Calculated properties

r2SCAN gives the (130) surface of VMo (Cmmm) an electron work function of 4.05 eV. r2SCAN predicts that TlSe-type thallium indium disulfide (I4/mcm, No. 140) has a cell volume per atom of 26.1 A^3/atom. As measured, TlInS2 (P63/mmc) has a volume of 23.43 Å³/atom (diffraction). r2SCAN+rVV10 gives the (100) facet of Sr5Bi3N (I4/mcm, No. 140) an ionization potential (semilocal DFT) of 2.99 eV and an EA (semi-local DFT) of 2.23 eV. r2SCAN+rVV10 predicts that hexaiodobenzene (C6I6) has a shear modulus G of 9 GPa and a Young's modulus of 22 GPa. the study of doping limits (r2SCAN, against HSE06's band edges) predicts that copper(I) sulfide (P4_32_12, No. 96) has an n-type doping limit below the CBM of 0.63 eV, an E_pin(p-type) − E_VBM of -0.16 eV and a max(n-type doping limit below CBM, p-type doping limit above VBM) of 0.63 eV. r2SCAN gives InZr2Te4 (P2/m, No. 10) a shear modulus G of 17 GPa and a Young's modulus of 42 GPa. r2SCAN predicts that MgCd4O5 (P3m1, No. 156) has a ΔH_f of -1.48 eV/atom. r2SCAN gives Pa (I4/mmm) a total magnetic moment per atom of 0.00 μB/atom. r2SCAN gives the (201) facet of Zr2ZnGa2 (P4/mbm, No. 127) a surface energy of 1.62 J m-2. HSE06+D3 predicts that BiGaS3 (Ama2, No. 40) has a ΔH_f of -0.56 eV/atom. an optimally tuned hybrid with spin-orbit coupling gives MgBeTe2 (I-42d, No. 122) a calculated energy gap of 3.17 eV. r2SCAN predicts that Y5Ge3C (C2/m, No. 12) (treated as non-magnetic) has a ΔH_f of -0.86 eV/atom. r2SCAN gives neutral V_Ga in InGa5N6 (P3m1, No. 156) (Ga-rich chemical potentials) a formation energy E_f of 6.50 eV. derived from HSE06, and from the study of self-trapping (r2SCAN, with the carrier's self-interaction removed), with any spin-orbit correction gives CaWO4 (I41/a) a calculated bandgap with any SOC correction, minus the depth of the hole polaron level of 4.14 eV. a search for surface states (r2SCAN+rVV10) predicts that BaBiSe3 (P212121) (remark: may differ on a face or cut of like energy; a narrow gap among heavy atoms, without spin-orbit coupling) has a calculated in-gap extent of unoccupied surface states below the bulk CBM of 0.38 eV, a calculated intrusion of filled surface bands into the bulk gap of 0.01 eV and a calculated portion of the bandgap spanned by surface states of 0.39 eV. r2SCAN gives Sc5MnRh6 (Immm, No. 71) a bulk modulus B of 153 GPa.